First-principles data

Calculations on LaBaNaTeO6 (F-43m, #216) with r2SCAN+D4 yield a formation energy of -2.54 eV/atom. Calculations on MgCu3PdV3 (P4mm, #99) (-1.2% biaxial strain parallel to (001)) with GGA-PBEsol (remark: doubtful: the average over energy may be far from the value at the Fermi level itself, and can even change the other way) yield a density of states N(E) averaged over approximately E_F ± 0.2 eV of 0.614 states/eV per atom. Measurements on ZrSe2 (P-3m1) find a smallest direct gap of 1.61 eV. With HSE, we obtain for ZrSe2 (Pca2_1, #29) a computed lowest direct bandgap of 1.584 eV. Calculations on InSc2N3 (Immm, #71) with SevenNet-l3i5 (machine-learned potential) yield a total energy minus that of the C2/m configuration in which 44% of pairs are unlike of 14.42 meV atom⁻¹. Calculations on PtNiSi (F-43m) (+3% biaxial strain in the (110) plane, other dimensions held) with GGA-PBEsol yield a mean nearest-neighbour (NN) spacing of 2.400 Å, a smallest first-neighbour distance of silicon of 2.396 Å and a largest Si–ligand distance in the first coordination shell of 2.443 Å. With r²SCAN, we obtain for VHf2N3 (P-3m1, #164) (+1.2% biaxial strain parallel to (11-20)) a cell volume per atom of 10.8 Å^3/atom. Calculations on Ti2SiGe (Pmmm) (+2.25% shear strain between [001] and [010]) with LDA yield a density of states N(E) averaged over approximately E_F ± 0.2 eV of 0.551 states/eV per atom, an E_strain of -0.790 meV atom⁻¹ and a shearing stress (τ) of -0.617 GPa. Calculations on Ge7Si (P3m1) with r²SCAN yield a cell volume per atom of 22.4 Å^3/atom. Calculations on ZnMnTe2 (R-3m, #166) (uniaxial strain ∥ [0001]: +1.6%) with CHGNet 0.3.0 (machine-learned potential) yield an E_strain of 0.530 meV atom⁻¹ and a σ_uniaxial (tensile > 0) of 0.440 GPa. When TlF (Pma2) is measured, the volume is 21.63 Å³/atom (diffraction). With GGA-PBE, we obtain for TlF (Fm-3m, #225) a cell volume per atom of 22.9 Å^3/atom. Calculations on SnHfO4 (Cmmm, #65) ((100) in-plane biaxial strain of +1.6%, no out-of-plane cell relaxation) with LDA yield a direction-averaged hole mass m_h (harmonic mean) of 1.676 m_0, an E_strain of 10.73 meV atom⁻¹ and a mean in-plane stress (negative in compression) of 8.906 GPa. With LDA, we obtain for CoFe2V (P4/mmm, #123) (remark: doubtful) a total magnetic moment per atom of 1.07 Bohr magnetons per atom. Calculations on Cu2InGaO4 (P-3m1) (-2% uniaxial strain along [0001]) with GGA-PBEsol yield a cell volume per atom of 12.3 Å^3/atom. Calculations on Mo3WNb (Fmm2, #42) ((001) in-plane biaxial strain of +2%, no out-of-plane cell relaxation) with MACE-MPA-0 (machine-learned potential) yield an E_strain of 24.92 meV atom⁻¹ and a mean in-plane stress (negative in compression) of 11.54 GPa. With GGA-PBE, we obtain for AlBiO3 (I4/mcm, #140) (cell parameters taken from InAlO3) a direction-averaged hole mass m_h (harmonic mean) of 1.084 m_0. Calculations on Al2YLaO6 (R32, #155) (-2% biaxial strain parallel to (0001)) with GGA-PBE yield a cell volume per atom of 10.5 Å^3/atom. With LDA, we obtain for W4CoCu (R-3m) a total magnetic moment per atom of 0.00 Bohr magnetons per atom. Calculations on CsSb2 (Fd-3m, #227) with PET-OMAD-S (machine-learned potential) yield a longitudinal sound velocity v_l (polycrystalline) of 3.159 km s⁻¹, a transverse acoustic velocity v_T in polycrystalline form of 1.780 km s⁻¹ and a θ_D^el of 184.2 K. Calculations on a freestanding sheet of Sn2PbBaF8 (+1.5% in-plane biaxial strain) with PBE+D3(BJ) yield a conduction band minimum below the vacuum level of 1.65 eV. Calculations on Co6TiGe6 (P6/mmm, #191) (-2% biaxial strain parallel to (11-20)) with GGA-PBE yield a density of states N(E) averaged over approximately E_F ± 0.4 eV of 0.807 states/eV per atom, an E_strain of 12.14 meV atom⁻¹ and a mean in-plane stress (negative in compression) of -7.896 GPa. With SevenNet-l3i5 (machine-learned potential), we obtain for C15 W2Hf (Fd-3m, #227) a formation energy of -0.19 eV/atom. Calculations on Ba3ZrSn2O9 (P-3m1) with GGA-PBE yield a C33 of 256.3 GPa and a C44 of 89.10 GPa. With GGA-PBEsol, we obtain for Zr3N (R-3c, #167) (-1.5% biaxial strain parallel to (0001)) a lowest ω_opt(Γ) (< 0 if imaginary) of 107.0 cm^-1. Calculations on TiMoN2 (P-3m1) (+1.5% biaxial strain in the (0001) plane, other dimensions held) with PET-OMat-S (machine-learned potential) yield an E_strain of 8.357 meV atom⁻¹ and a mean in-plane stress (negative in compression) of 8.615 GPa. With PBE+U, we obtain for CoFe2Cu3O6 (C2/m, #12) a maximum spin magnetic moment on a single atom of 4.220 μB. With GFN1-xTB (tight binding), we obtain for TiSi3C4 (P-4m2, #115) a θ_D^el of 754.2 K. Calculations on ordered In0.5Ga0.5P0.75As0.25 (R3m, #160) (uniaxial strain ∥ [0001]: -1.5%) with r²SCAN yield a direction-averaged hole mass m_h (harmonic mean) of 0.188 m_0, an E_strain of 2.281 meV atom⁻¹ and a σ_uniaxial (tensile > 0) of -2.043 GPa. With GGA-PBE, we obtain for a freestanding sheet of ordered Zr0.5Ti0.5Se2 (+1.6% in-plane biaxial strain) a conduction band minimum below the vacuum level of 5.37 eV. Calculations on spinel Ni3O4 (under 8 GPa) with r2SCAN+rVV10 yield a total magnetic moment per atom of 0.00 Bohr magnetons per atom. With MACE-MPA-0 (machine-learned potential), we obtain for ordered Cd0.25Zn0.75S (P3m1, #156) (uniaxial strain ∥ [0001]: +1.6%) a cell volume per atom of 21.8 Å^3/atom. With WC, we obtain for NbBiAlLiO6 (Pm, #6) (remark: doubtful: it includes the strain energy of another functional's geometry) a formation energy of -2.39 eV/atom. With GGA-PBE, we obtain for Ta3Si5 (P4/mmm, #123) (cell parameters taken from Ta3Ge5) a density of states N(E) averaged over approximately E_F ± 0.2 eV of 0.791 states/eV per atom.